When unstrained AlPO4 (P3121) is measured, the volume is 12.86 Å³/atom (diffraction). With DFT-PBE, we obtain for AlPO4 (P63mc, No. 186) (-2.4% biaxial strain in the (0001) plane) a volume of 17.4 Å³/atom.

Calculations on a freestanding sheet of AuGaSSe with DFT-PBE (remark: doubtful) yield a work function of 4.68 eV.

With DFT-PBE, we obtain for ZnPbPSb (Pmm2) a lowest optical phonon at the zone centre (negative if imaginary) of -78.52 cm⁻¹.

With PET-OMat-S (machine-learned potential), we obtain for Sr2TiSnO6 (Pmm2, No. 25) a volume of 13.2 Å³/atom.

With DFT-PBEsol, we obtain for Mg4Zr2SiGeN8 (P1) a calculated smallest direct gap of 2.871 eV.

With DFT-PBEsol, we obtain for ordered Sc0.6In0.4N (R-3m, No. 166) (-2.4% biaxial strain in the (0001) plane) a calculated band gap of 0.90 eV.

Calculations on a freestanding sheet of Bi2InSbTe6 with PBEsol+D3 (remark: doubtful) yield an electron affinity of 4.62 eV.

Calculations on InB5N6 (P-62m, No. 189) with DFT (LDA) (remark: doubtful) yield a hole mass (harmonic mean over directions) of 0.744 m_e.

Calculations on ordered FeSn0.25Ge1.75 (Amm2, No. 38) (-2% biaxial strain in the (100) plane) with DFT-PBEsol yield a density of states within about 0.4 eV of the Fermi level of 0.611 states/eV per atom, a spin polarisation near the Fermi level of -34.48 %, a largest spin moment on one atom of 1.075 μB, an energy relative to the unstrained cell of 10.80 meV/atom and a mean in-plane stress, positive in tension of -5.917 GPa.

With PBE+SOC, we obtain for half-Heusler TiPtGe (F-43m, No. 216) a hole mass (harmonic mean over directions) of 0.652 m_e.

With BLYP, we obtain for Co2Pt2PdNi (C2/m, No. 12) (-0.5% biaxial strain in the (001) plane) a density of states within about 0.2 eV of the Fermi level of 1.093 states/eV per atom, a spin polarisation near the Fermi level of -62.37 % and a largest spin moment on one atom of 1.897 μB.

With WC, we obtain for HfGeZr2O8 (P1, No. 1) (+1.5% uniaxial strain along [100], other dimensions held) a calculated band gap of 3.73 eV.

Calculations on ordered Ge0.25Si0.75 (P3m1, No. 156) (-1.2% biaxial strain in the (0001) plane) with DFT-PBEsol yield a lattice constant a of 3.816 Å, a lattice constant c of 6.404 Å, a density of 3.226 g/cm³, a mean distance to the nearest neighbour of 2.351 Å, a shortest distance from Si to its first shell of neighbours of 2.341 Å and a longest distance from Si to its first shell of neighbours of 2.404 Å.

Calculations on WMo3S4Se4 (Pm, No. 6) (-2% biaxial strain in the (001) plane) with HSE06@PBE yield a calculated band gap of 1.26 eV.

With PBE+D3(BJ), we obtain for SrGa2In2 (Imm2, No. 44) (-2.4% biaxial strain in the (010) plane) a density of states within about 0.2 eV of the Fermi level of 0.313 states/eV per atom.

Measurements on TiS2 (P-3m1) find a Debye temperature of 234 K (powder, calorimetric, from T^3 term, counting one atom per formula unit, low-temperature heat capacity). Calculations on TiS2 (I-42d, No. 122) with DFT-PBEsol yield an elastic constant C33 of 34.21 GPa, an elastic constant C44 of 11.60 GPa, a Poisson's ratio (Hill average) of 0.232, a longitudinal speed of sound in a polycrystal of 3.223 km/s, a transverse speed of sound in a polycrystal of 1.905 km/s and an elastic Debye temperature of 217.6 K.

With DFT (LDA), we obtain for TiAsCl (P3m1, No. 156) an elastic constant C13 of 11.34 GPa, an elastic constant C33 of 50.02 GPa and an elastic constant C44 of 14.42 GPa.

Calculations on Mg2ZrSiO6 (Pmm2, No. 25) (on the lattice of Mg2ZrTiO6) with HSEsol yield a calculated band gap of 4.09 eV.

With DFT (LDA), we obtain for Ga2AlInAsBi3 (Cm, No. 8) (remark: doubtful) a density of states within about 0.2 eV of the Fermi level of 0.070 states/eV per atom.

Calculations on Cr7Zn6Ge2 (Fd-3m, No. 227) with DFT-PBE yield a calculated gap between filled and empty bands at the mesh's k-points, which can be wider than the band gap (0 if under 0.1 eV) of 0.00 eV.

With rigid-ion Morse (force field), we obtain for MgZnGeSiO6 (R3, No. 146) a volume of 9.5 Å³/atom.

Calculations on InN with DFT-PBEsol yield a lowest optical phonon at the zone centre (negative if imaginary) of 83.89 cm⁻¹.

Calculations on HfSSe (P3m1) with DFT (LDA) yield a calculated smallest direct gap of 1.415 eV.

With DFT-PBEsol, we obtain for CsPbI2Br perovskite (P4/mmm, No. 123) a density of 4.857 g/cm³, a mean distance to the nearest neighbour of 3.282 Å, a lattice constant a of 6.281 Å, a lattice constant c of 5.839 Å and a shortest distance from Pb to another atom of 2.920 Å.